First-principles data

Zn2SiO4 [I-42d] | a hybrid's calculation of manganese's light (HSE06 ΔSCF on r2SCAN+U's structure, scaled to measurement) | energy of Mn²⁺'s emission 2.296 eV
Mo2K3Cl9 (10-10) [P6_3/m] | the study of adsorption in HSE06 (starting from r2SCAN's structures) | adsorption energy of CO by HSE06 -0.12 eV
Al4Ni15V [R-3m] | r2SCAN, from the Fermi surface | mean plasma frequency 2.51 eV
CdRbBr3 [Pnma] | r²SCAN | magnetic moment 0.0 μB per atom
Al3Ir4Li (001) [I4/mmm] | r²SCAN (remark: on the LiAl side of (001), nearest to Al) | barrier to splitting adsorbed H2O in r2SCAN 0.20 eV | transition-state energy for splitting H2O in r2SCAN -0.204 eV
Pt2MnTi [P4/mmm], neutral Mn vacancy defect, Mn-rich | r²SCAN | formation energy 1.8 eV
Sr6P3N [R-3c] | r²SCAN | formation energy -1.1 eV per atom
full-Heusler SnNi2Sc | r2SCAN+rVV10 | density 7.88 g/cm³ | energy above competing phases -2 meV/atom | cohesive energy 4.93 eV/atom | states at Fermi level 0.56 per eV per atom
Nb4La6Sr5O24 [C2/c] | HSE | calculated least direct gap 4.79 eV | calculated band gap with spin-orbit coupling 4.78 eV | density 6.02 g/cm³ | energy above competing phases 18 meV/atom
NdRbS2 (10-14) [R-3m] | r²SCAN (remark: 4f levels left out) | ionization energy 4.8 eV
MgSnAs2O8 [C2/m] | HSE | calculated least direct gap 3.70 eV
orthorhombic Sr2Ge (011) | r²SCAN | surface energy 0.6 J/m²